Q: What does B1WC give for BaRhO$_6$Br (P312) (constrained to the BaRhO$_6$I lattice)?
A: The computed bandgap is 1.60 eV.

Q: What does PBEsol give for MnAl (P4/mmm) (all spins aligned parallel)?
A: The magnetic moment per atom is 1.14 Bohr magnetons per atom.

Task: estimate the r²SCAN+rVV10 result for C$_{10}$CdMn$_2$O$_{10}$ (P-1) (remark: without LO-TO splitting).
Answer: highest phonon wavenumber at q = 0 (without LO–TO splitting) 2121 1/cm

Q: What does r2SCAN give for CaSc$_2$O$_4$ (Fd-3m)?
A: The formation energy is -3.68 eV per atom.

Q: What does LDA give for Sr2AlNbO6 (P4/mmm) (+2% uniaxial strain along [001], other dimensions held)?
A: The computed bandgap is 0.62 eV.

Task: estimate the r2SCAN result for SrMgCu$_2$As$_2$ (P-3m1).
Answer: V/N 19.1 Å³/atom

Task: estimate the r2SCAN result for Pb5Sn3 (P4/mmm).
Answer: formation energy 0.09 eV per atom

In the lab, AlGaO3 (alloy, R-3c) shows a band gap of 6.45 eV (film, XPS energy-loss onset).
Task: estimate the HSE06 result for AlGaO$_3$ (C2/c) (biaxial ε$_∥$ = -0.8%, (001) plane).
Answer: computed minimum vertical band gap 5.133 eV

Q: What does BEEF-vdW give for Sc$_2$GeTe (P3m1) (P3m1 ordering, 38% unlike pairs)?
A: The density of electronic states g(E) within roughly 0.4 eV on either side of the Fermi level is 0.430 states/eV per atom.

Q: What does SOGGA11-X give for AgAlSnTe$_4$ (I-4)?
A: The computed minimum vertical band gap is 3.127 eV.

Q: What does r2SCAN give for Fe$_3$CoPd$_4$ (P4/mmm)?
A: The magnetic moment per atom is 1.57 Bohr magnetons per atom.

Q: What does PET-OMat-S (machine-learned potential) give for NaMnPO$_5$ (P-1) (+4.5% [001]/[010] shear strain)?
A: The E$_{strain}$ is 2.138 meV/atom and the shear stress σ$_s$ is 1.383 GPa.

Q: What does WC give for LaPd$_6$Bi (P4/mmm)?
A: The density of electronic states g(E) within roughly 0.2 eV on either side of the Fermi level is 0.301 states/eV per atom.

In experiments on B2O3 (P3121), the volume is 9.05 Å³/atom (diffraction).
Task: estimate the PBEsol result for alpha-B$_2$O$_3$ (initialized in the P31 phase).
Answer: V/N 9.1 Å³/atom

Q: What does HISS give for AuSi$_4$Sb$_2$ (C2/m) (biaxial ε$_∥$ = +1%, (001) plane)?
A: The computed bandgap is 0.00 eV.

Q: What does GFN1-xTB (tight binding) give for Si$_7$C (Pm) (+3% biaxial strain in (100), no Poisson relaxation)?
A: The density of electronic states g(E) within roughly 0.2 eV on either side of the Fermi level is 0.029 states/eV per atom, the E$_{strain}$ is 19.45 meV/atom and the average in-plane stress (σ$_{xx}$ + σ$_{yy}$)/2 (tensile > 0) is 5.313 GPa.